Computed values

Crystal	Symmetry	System	expt.	Functional	Remark	Result
Cs2CeO3	Cmc21	-	-	r²SCAN	-	calculated density 5.22 g/cm3; E$_{hull}$ (compound itself excluded from the hull) -37 meV per atom; atomisation energy per atom 4.83 eV per atom
KRh$_4$Sb$_{12}$	Im$\bar{3}$	-	-	r²SCAN	-	net transport spin polarization along the majority-spin direction 0.00 %; smallest principal plasma frequency 1.64 eV; plasma frequency maximized over polarization directions 1.64 eV; ρ × λ 48.9 10⁻¹⁶ Ω m²; minimum ρλ over the transport axes 48.9 10⁻¹⁶ Ω m²; product of bulk resistivity and mean free path along the least favourable axis 48.9 10⁻¹⁶ Ω m²
Fe$_6$Ge$_4$Sc	R$\bar{3}$m	-	-	r2SCAN+DMFT at 600 K with a fixed double counting	-	visible light transmittance of a 10 nm metal film (DMFT) 26 %; energy gap of the paramagnetic phase in the DMFT optical-response calculation 0.0 eV; ratio of DMFT to DFT optical spectral weight up to 0.5 eV 72 %; absorption coefficient at a wavelength of 5000 nm from dynamical mean-field theory 25.5 per μm; reflectivity at 5000 nm (DMFT) 82 %; flat-surface solar absorptivity calculated by DMFT 45 %
AlNa$_2$O$_4$Rh	C2/m	-	-	r²SCAN	-	maximum directional lattice thermal conductivity at 300 K from the Boltzmann transport equation with r2SCAN 24.41 W/m-K
orthorhombic CaZrO3	Pnma	(010) surface	-	r²SCAN	-	surface formation energy 1.30 J/m2
La$_2$OPb	P4/nmm	-	-	HSE06	without scattering by electrons; metallic, and in good metals electrons carry most of the heat; the lattice part leaves out scattering by electrons, so may be too high	a-axis lattice thermal conductivity at 300 K (BTE, HSE06) 7.08 W/m-K; b-axis lattice thermal conductivity at 300 K (HSE06, phonon BTE) 7.08 W/m-K; κ$_L$ along c at 300 K (HSE06, phonon BTE) 2.75 W/m-K; average isotopically pure lattice thermal conductivity at 300 K (BTE, HSE06) 5.65 W/m-K; largest principal value of the lattice thermal conductivity tensor at 300 K (HSE06, phonon BTE) 7.08 W/m-K
ZrPtSn	F-43m	-	-	Boltzmann equation in r2SCAN	-	ratio of coherence conductivity κ$_c$ to total lattice thermal conductivity κ$_L$ at 300 K (BTE with the r2SCAN functional) 0.41 %; r2SCAN Boltzmann-transport lattice thermal conductivity anisotropy (highest/lowest direction) at 300 K 1.00; lowest principal lattice thermal conductivity at 300 K from the phonon Boltzmann equation with r2SCAN force constants 16.51 W/m-K; mean fractional phonon linewidth ⟨Γ/ω⟩ at T = 300 K from r²SCAN 0.4 %; average κ$_L$ at 300 K (BTE, r2SCAN) 16.51 W/m-K
Ba4Ta2O9	P63/m	gap: own, wavelength: 589, thickness: 500	-	r2SCAN with independent particles and r2SCANh's gap, at long wavelengths	-	independent-particle refractive index in the long-wavelength limit 1.92; long-wavelength birefringence in the independent-particle approximation 0.064
BaNd$_2$O$_5$Zn	I4/mcm	-	-	r²SCAN	-	calculated density 7.16 g/cm3; E$_{hull}$ (compound itself excluded from the hull) -24 meV per atom
TiNb4Mo3	Pmmm	-	-	r²SCAN	-	ρ(300 K) 18.9 μΩ cm
Pd3S2	R32	-	-	r2SCAN, with independent particles	-	thin-film extinction coefficient (k) at λ = 248 nm 1.08; real part of the film's complex refractive index at 248 nm 1.93
Ba$_3$Ga$_2$N$_4$	Pnna	temperature: 300, mass of: Ba, mass: 87.6	-	Boltzmann equation in r2SCAN, with Ba's mass set to 87.6	-	orientation-averaged phonon thermal conductivity at 300 K from the Boltzmann transport equation using r²SCAN and a modified mass for one element 2.23 W/m-K; lattice thermal conductivity along the most conductive direction at 300 K (BTE, r2SCAN, atomic mass of one element changed) 2.99 W/m-K; κ$_{lat}$ along the lowest-conductivity axis (T = 300 K, BTE, r²SCAN, mass of one atomic species changed) 1.71 W/m-K; ratio of maximum to minimum directional lattice thermal conductivity at 300 K from the Boltzmann transport equation with r2SCAN and an altered atomic mass for one element 1.74; mean phonon thermal conductivity of the isotopically pure crystal at 300 K from the Boltzmann transport equation in r2SCAN, with the mass of one element altered 2.26 W/m-K; mean relative phonon linewidth at 300 K (BTE, r2SCAN, one element's mass changed) 2.56 %
AgCa$_6$Pd$_2$	P$\bar{3}$1m	-	-	r2SCAN with the coupling to phonons	-	Sommerfeld constant from r2SCAN with any spin-orbit coupling correction included 16.41 mJ/(mol K²)
anhydrite II (CaO$_4$S)	-	-	formation enthalpy = -1434.1 kJ/mol (insoluble form, 298 K)	r²SCAN	-	formation energy from the elements -2.39 eV per atom
Hg3MoO6	P-1	-	-	HSE06	-	computed band-gap energy 2.44 eV
Sr2CoO4	I4/mmm	-	-	r2SCAN+DMFT at 600 K with no U on the anions	-	ratio of DMFT to DFT optical spectral weight up to 0.5 eV 84 %; daylight transmittance at a film thickness of 10 nm from dynamical mean-field theory 74.2 %; α$_{sol}$ (flat metal surface, DMFT) 68 %; absorption coefficient at a wavelength of 633 nm from dynamical mean-field theory 23.1 per μm; reflectivity at 633 nm (DMFT) 28 %; energy gap of the paramagnetic phase in the DMFT optical-response calculation 0.0 eV
B$_{36}$CSi$_9$Sr$_3$	R3m	-	-	r2SCAN, for one domain at 0 K	-	absolute c-axis piezoelectric strain coefficient d$_{33}$ 0.0 pC/N
AlTcTi$_2$	Fm$\bar{3}$m	-	-	r²SCAN	-	magnetization M 0.00 μB/atom
Zn2Al2S5	C2	-	-	r²SCAN	-	optical dielectric constant calculated with r2SCAN 4.88
γ-GaSe	R3m	-	GaSe (P63/mmc): volume = 24.24 Å³/atom (diffraction)	r2SCAN+D4	-	volume 24.6 Å³/atom
GdKS$_2$	R$\bar{3}$m	-	-	r²SCAN	-	calculated density 4.08 g/cm3; E$_{hull}$ (compound itself excluded from the hull) -201 meV per atom; atomisation energy per atom 4.84 eV per atom
NaAgGa2O4	I-4	-	-	r2SCANh	-	static dielectric constant ε$_0$ 7.9
CuPt-ordered Ga2AsP	R3m	-	-	AMSET without the carriers' screening of phonons (r2SCAN's bands fitted to HSE06's, with spin-orbit coupling)	-	Seebeck coefficient calculated with AMSET at 600 K and an electron concentration of 10¹⁹ cm⁻³ -345 μV/K; 1/τ$_{POP}$ (electrons, pure crystal, 600 K) 21.6 per ps; POP share of the total electron scattering rate at 600 K (pure crystal) 76 %
Al2Te2Se	Imm2	-	-	Boltzmann equation in r2SCAN+rVV10	-	ratio of coherence conductivity κ$_c$ to total lattice thermal conductivity κ$_L$ at 300 K (BTE with the r2SCAN functional) 0.81 %; r2SCAN Boltzmann-transport lattice thermal conductivity anisotropy (highest/lowest direction) at 300 K 2.13; lowest principal lattice thermal conductivity at 300 K from the phonon Boltzmann equation with r2SCAN force constants 4.54 W/m-K; mean relative phonon linewidth at 300 K (BTE, r2SCAN) 0.81 %; average κ$_L$ at 300 K (BTE, r2SCAN) 6.78 W/m-K